1. RbSnBr$_{3}$ (rubidium tin bromide) (space group R-3): r²SCAN+rVV10 density ρ 3.61 g/cm3, energy relative to competing phases 59 meV per atom, cohesion energy 3.02 eV per atom
2. Sr$_{2}$UN$_{3}$Br (space group P-6m2): r2SCAN formation energy per atom -1.67 eV per atom
3. HfZr$_{3}$ (space group Pm-3m): r²SCAN+rVV10 magnetic moment 0.00 μ_B/atom
4. YPd$_{2}$Be$_{5}$ (space group C2/m): r2SCAN mean atomic volume 12.4 Å³/atom
5. HgGa$_{4}$As$_{4}$Se (space group R3m): HSE06 theoretical VBM–CBM gap 0.99 eV
6. RbH (space group Pm-3m): HSE06 theoretical VBM–CBM gap 3.28 eV; vs expt.: RbH (Fm-3m): band gap 4.91 eV (powder, optical transmission)
7. Y$_{2}$Mg$_{2}$Zn (space group I4/mmm): r²SCAN, from the optical spectrum plasma frequency of the conduction electrons 3.46 eV
8. Ca$_{2}$AsI (space group R-3m): r²SCAN+rVV10 max. Brillouin FOM (n⁷p²/ρv) 538.3 10⁻⁹ m² s/kg, pressure derivative of the average refractive index (dn/dP) 21.49 10⁻³ per GPa, max. stress optical coefficient (SOC) 7.26 per TPa, maximum acousto-optical figure of merit n⁶p²/(ρv³) for longitudinal sound waves 15.4 10⁻¹⁵ s³/kg
9. BaHf(BO$_{3}$)$_{2}$ (space group R-3): r²SCAN+rVV10 magnetic moment 0.00 μ_B/atom
10. CuHg$_{2}$S$_{2}$I (space group Cmc2$_{1}$): r²SCAN+rVV10 theoretical VBM–CBM gap 0.09 eV
11. KSrSb (space group F-43m): r2SCAN magnetic moment 0.00 μ_B/atom
12. Re$_{4}$Tc (space group Cmcm): time-dependent LDA main EELS peak energy (TDDFT) 28.4 eV
13. 2H-copper indium oxide, temperature: 300: r2SCAN largest eigenvalue of κ$_{lat}$ (r2SCAN, phonon BTE, T = 300 K) 38.78 W m-1 K-1, r2SCAN BTE phonon thermal conductivity κ$_{ph}$ in the direction of poorest heat conduction at 300 K 25.21 W m-1 K-1, ratio of largest to smallest principal lattice thermal conductivity at 300 K from the phonon Boltzmann equation at the r²SCAN level 1.54, Tr(κ$_{L}$)/3 of the isotopically pure material at 300 K (BTE, r2SCAN functional) 30.49 W m-1 K-1, r2SCAN Boltzmann-equation mean phonon linewidth relative to frequency at 300 K 1.1 %, fraction of the phonon thermal conductivity carried by interband tunneling at 300 K (r2SCAN BTE) 1 %
14. TiVW$_{4}$ (space group P4/mmm): r2SCAN density ρ 14.99 g/cm3, energy relative to competing phases 34 meV per atom, cohesion energy 6.92 eV per atom, density of states at the Fermi energy 0.73 per eV per atom
15. Rb$_{10}$Cu$_{7}$Hg$_{5}$Te$_{20}$ (space group P-4m2), wavelength: 555, thickness: 200: r2SCAN minimum plasma energy over polarizations 0.01 eV, principal plasma energy ratio ħω_p,mid/ħω_p,max 1, energy width ΔE of the transparent range above the lowest plasmon resonance 0.13 eV, 555 nm reflectivity 22 %, LSPR quality factor −ε′/ε″ (λ = 555 nm) 0.00, lightness L* 52
16. CeCo₂B₂C (space group I4/mmm): r2SCAN resistivity ρ at 300 K 34.3 uOhm cm
17. Na$_{2}$AuSb (space group P6$_{3}$/mmc): HSE06 with spin-orbit coupling E$_{g}$ (HSE06+SOC) 0.19 eV, topological gap (HSE06) 0.19 eV
18. wurtzite copper iodide: HSE06 theoretical smallest direct band-gap energy E$_{g}$,dir 2.75 eV; vs expt.: CuI (zincblende, F-43m): band gap 3.1 eV
19. CuGaGeSiAs$_{4}$ (space group I-4): HSE06 theoretical VBM–CBM gap 1.09 eV
20. ThPd$_{2}$Si$_{2}$ (space group I4/mmm): r2SCAN spectral bandwidth of optical hyperbolicity 0.00 eV, C*$_{ab}$ 9, lightness L* 76, colour coordinate a* -6, color coordinate b* 6, minimum plasma energy over polarizations 4.38 eV
21. Ca$_{3}$Al$_{2}$As$_{4}$ (space group C2/c): r2SCAN formation energy per atom -1.15 eV per atom
22. double perovskite Ba$_{2}$ScNbO$_{6}$ (space group Fm-3m): G₀W₀@r²SCAN smallest direct quasiparticle gap from G0W0 on top of r2SCAN 4.61 eV, E$_{g}$,dir − E$_{g}$ (G0W0 on r2SCAN) 0.00 eV
23. ThAu2Si2 (space group I4/mmm): r²SCAN, for the best-conducting or the mean polarisation (remark: above a zero of ε1 at 1.01 eV that is too damped to count) lowest plasmon energy (best-conducting or mean polarization) 13.91 eV
24. SnBr$_{2}$ (tin(II) bromide) (space group Pnma): r²SCAN+rVV10 mean atomic volume 35.3 Å³/atom